crystal & symmetry & theory & volume [Å3/atom] & lab value \\
\hline
monoclinic O₆PbPu₂ & C2/m & r2SCAN meta-GGA & 17.5 & - \\
orthorhombic AuMgZn & Cmcm & r2SCAN meta-GGA & 17.5 & - \\
rhombohedral Au₂IrSc₄ & R3̄m & r2SCAN meta-GGA & 20.4 & - \\
trigonal Ag₂Ca₃P₄Zn₂ & P3̄m1 & r2SCAN meta-GGA & 20.2 & - \\
monoclinic As₄Ca₂Na₄Ti & Cc & r2SCAN+rVV10 & 25.1 & - \\
Rb3USb3Se8 & R-3m & r2SCAN+rVV10 & 32.3 & - \\
cubic ClCuH₃N & I2₁3 & r2SCAN+rVV10 & 11.7 & volume 12.41 Å³/atom (146 K, diffraction) \\
monoclinic AuNb₂Zn & P2₁/m & r2SCAN meta-GGA & 16.7 & - \\
monoclinic C₃Cr₂In₃Sc₄ & C2/c & r2SCAN meta-GGA & 16.5 & - \\
rhombohedral AsS₄Sc₈Se₃ & R3̄m & r2SCAN meta-GGA & 19.0 & - \\
LaY2Mg3Pt3 & Amm2 & r2SCAN meta-GGA & 22.0 & - \\
trigonal Ag₄Mg₃Y₂ & P3̄m1 & r2SCAN meta-GGA & 21.4 & - \\